DFT results

At the r2SCANh level, CuNi3O6 (space group Cmmm) shows a mean atomic volume of 9 Å³/atom.
At the r2SCAN level, PdCaBa3 (space group Cm) shows a mean atomic volume of 47 Å³/atom.
According to r2SCAN, gamma-triphosphorus pentanitride has a mean atomic volume of 9 Å³/atom. Experiment gives it a volume of 9.25 Å³/atom (diffraction).
At the r2SCAN level, ordered Sc2Se0.5S2.5 (space group Cm) shows a mean atomic volume of 22 Å³/atom.
At the r2SCAN+rVV10 level, W3ZrCs2O12 (space group C2) shows a mean atomic volume of 16 Å³/atom.
According to r2SCANh, GeV3O9 (space group P4/ncc) has a mean atomic volume of 14 Å³/atom.
At the r2SCAN level, SrKBAs2O8 (space group Cc) shows a mean atomic volume of 15 Å³/atom.
According to vdW-DF3-opt2, zirconium ditelluride (space group P-3m1) has a mean atomic volume of 30 Å³/atom.
According to r2SCAN, ZnNd2Si3 (space group P6/mmm) has a mean atomic volume of 21 Å³/atom.
At the r2SCAN level, CdMg2TeSe2 (space group Cmc2_1) shows a mean atomic volume of 29 Å³/atom.
At the r2SCAN level, Ni3Co2 (space group I4/mmm) shows a mean atomic volume of 11 Å³/atom.
At the r2SCAN level, MgAg2SiTe4 (space group I-4) shows a mean atomic volume of 31 Å³/atom.
According to HSE06, ZnMg2BN3 (space group P6_3/mmc) has a mean atomic volume of 12 Å³/atom.
According to r2SCAN+D4, As8Te3 (space group R-3m) has a mean atomic volume of 25 Å³/atom.
At the r2SCAN level, scandium monogermanide (space group Cmcm) shows a mean atomic volume of 19 Å³/atom.
According to r2SCAN+rVV10, BiAgPd3 (space group P2_1/m) has a mean atomic volume of 17 Å³/atom.
According to r2SCAN, NbLaSi3 (space group I4mm) has a mean atomic volume of 20 Å³/atom.
According to r2SCAN, Ag2MgSr (space group Pna2_1) has a mean atomic volume of 25 Å³/atom.
According to r2SCAN+rVV10, Ni2Se3 (space group P-31c) has a mean atomic volume of 17 Å³/atom.
At the r2SCAN level, W2AlSi3 (space group P4mm) shows a mean atomic volume of 14 Å³/atom.
At the HSE06+D3 level, KH2PO3S (space group Cm) shows a mean atomic volume of 14 Å³/atom. Experimentally, it has a volume of 14.40 Å³/atom (293 K, diffraction).
At the r2SCAN+rVV10 level, FeY6Sb2 (space group P-62m) shows a mean atomic volume of 27 Å³/atom. In the lab, it shows a volume of 26.85 Å³/atom (diffraction).
According to LDA, Ho4BS3 (space group R-3m) has a mean atomic volume of 19 Å³/atom.
At the r2SCAN+rVV10 level, NdLaTe3 (space group Pnma) shows a mean atomic volume of 34 Å³/atom.
According to r2SCAN, Zr6NiSb2 (space group P-62m) has a mean atomic volume of 21 Å³/atom.
At the r2SCAN level, Ba2Cd17 (space group R-3m) shows a mean atomic volume of 24 Å³/atom.
At the r2SCAN level, Au3Lu3Sb4 (space group I-43d) shows a mean atomic volume of 23 Å³/atom.
At the r2SCAN level, stannite Cu2CdGeSe4 (space group I-42m) shows a mean atomic volume of 23 Å³/atom.
According to r2SCAN, AlTiHf (space group P6_3/mmc) has a mean atomic volume of 18 Å³/atom.
At the r2SCAN level, Al2CuLi5 (space group R-3m) shows a mean atomic volume of 15 Å³/atom.
At the r2SCAN level, Rh2ScNa (space group Fm-3m) shows a mean atomic volume of 16 Å³/atom.
At the HSEsol level, Cd3BeTe4 (space group I-42m) shows a mean atomic volume of 30 Å³/atom.